DFT results

Compound  Symmetry  Case  expt.  Method  Remark  Result
elemental fluorine  #64  at 8 GPa  -  HSE06+D3  -  mean atomic volume 10.6 Å3/atom
BaCr3O4  #65  -  -  DFT-r2SCAN  not the ground state  electronic DOS in a window of about ±0.2 eV centered on the Fermi energy 0.248 states/eV per atom; spin polarisation of the electronic states near the Fermi level 79.88 %; largest local spin magnetic moment μ_spin 3.573 Bohr magnetons
SnTiSe4  #112  -  -  SevenNet-l3i5 (machine-learned potential)  -  C44 6.09 GPa; Poisson's ratio (Voigt–Reuss–Hill average) 0.389; aggregate compressional wave velocity V_P 2.092 km/s; v_t (polycrystal) 0.892 km/s; Debye temperature from elastic constants 94.55 K
Ag6CdGa  #123  -  -  DFT-PBEsol  -  E_f -0.05 eV/atom
FePt2Ga  #139  -  -  OFR2  -  magnetic moment per atom 0.83 μ_B/atom
Ni5Cu7  #156  at 1.5 GPa  -  EAM (force field)  -  mean atomic volume 11.4 Å3/atom
Nb5Ta4Co  #123  -  -  SOGGA11  doubtful: it includes the strain energy of another functional's geometry  E_f 0.00 eV/atom
TiNb4N5  C2/m  -  -  PET-OMat-S (machine-learned potential)  -  E_f -1.11 eV/atom
VNi2Si3  #122  -  -  v2-sregTM  -  magnetic moment per atom 0.16 μ_B/atom
Fe2CoPt  #187  -  -  MACE-MPA-0 (machine-learned potential)  -  C44 30.46 GPa; Poisson's ratio (Voigt–Reuss–Hill average) 0.372; aggregate compressional wave velocity V_P 4.447 km/s; v_t (polycrystal) 2.009 km/s; Debye temperature from elastic constants 286.4 K
Sc2OS2  #129  -  -  HSE06+D3(BJ)  -  lowest zone-center optical phonon frequency (negative if imaginary) 16.70 cm-1
CrNi  #123  -  -  DFT (LDA)  doubtful: it includes the strain energy of another functional's geometry  E_f 0.03 eV/atom
In2Se3S2  Cm  -  -  r²SCAN+D3(BJ)  -  hole effective mass (harmonic mean over directions) 0.400 m_e
MgNi5  #189  -  -  PBEsol+DMFT  -  largest paramagnetic-state d-shell local moment at long times 0.256 Bohr magnetons; instantaneous d-shell moment (maximum over sites) 1.004 Bohr magnetons; quasiparticle mass enhancement 2.098
Ti5Mo4Ni  #123  -  -  DFT-HSE06  -  electronic DOS in a window of about ±0.2 eV centered on the Fermi energy 1.005 states/eV per atom
thortveitite (scandium pyrosilicate)  -  -  -  DFT-HSE06  -  mean bond length between the Sc site and its 6 nearest neighbours 2.123 Å
In5PAs4  #139  -  -  DFT (LDA)  -  mean atomic volume 21.9 Å3/atom
Sc2O3  C2/m  +2.4% shear strain between [001] and [010]  -  DFT-PBEsol  -  m_e* 2.47 m_e
CdPt2Al  #123  -  -  DFT-r2SCAN  -  E_f -0.81 eV/atom
La4SbP2Se  #10  -  -  DFT-HSE06  -  electronic DOS in a window of about ±0.2 eV centered on the Fermi energy 0.258 states/eV per atom; Voigt–Reuss–Hill shear modulus 42.76 GPa; VRH Young's modulus 106.7 GPa; Poisson's ratio (Voigt–Reuss–Hill average) 0.248; aggregate compressional wave velocity V_P 4.702 km/s; v_t (polycrystal) 2.722 km/s
MgZr3Ir2NiIn2  Amm2  -  -  r²SCAN+rVV10  -  E_f -0.64 eV/atom
WMoO6  -  two-dimensional crystal  -  TASK  -  hole effective mass (harmonic mean over directions) 1.156 m_e
K2TaBr6  #225  -  -  PET-MAD-S 1.6 (machine-learned potential)  -  E_f -1.57 eV/atom
Cu4P2BrCl  #82  -  -  DFT-r2SCAN  -  E_f -0.11 eV/atom
Co2MnGa  Pm-3m  -  Co2MnGa (Fm-3m): formation enthalpy -120 kJ/mol (powder, 298 K, high-temperature direct synthesis calorimetry)  PET-OMat-S (machine-learned potential)  -  E_f -0.21 eV/atom
Sc3Sn3Si2  #189  -  -  DFT (LDA)  -  electronic DOS in a window of about ±0.2 eV centered on the Fermi energy 0.589 states/eV per atom
In2Al4PSb5  #8  -3.6% biaxial strain in the (001) plane  -  mBJ  -  calculated direct band gap 0.912 eV
Ca3TiAl2O9  #164  -  -  DFT-PBEsol  -  mean atomic volume 10.6 Å3/atom
ScZrNO2  #24  -  -  DFT-r2SCAN  -  m_e* 0.61 m_e
K2SnH5F  #107  -  -  DFT-PBEsol  -  median of the optical transition energies 6.855 eV; hole effective mass (harmonic mean over directions) 0.816 m_e
W3TaS2Se4Te2  P3m1  P3m1 order with 0% unlike pairs  -  mBEEF  -  electronic DOS in a window of about ±0.4 eV centered on the Fermi energy 0.277 states/eV per atom
LaCrO3  Imma  -  LaCrO3 (orthorhombic perovskite, Pnma): ordered moment 2.5 μB (for Cr, neutron diffraction); LaCrO3 (orthorhombic, Pnma): optical gap 3.4 eV (optical measurement)  DFT-HSE06  -  calculated direct band gap 4.494 eV; largest local spin magnetic moment μ_spin 2.539 Bohr magnetons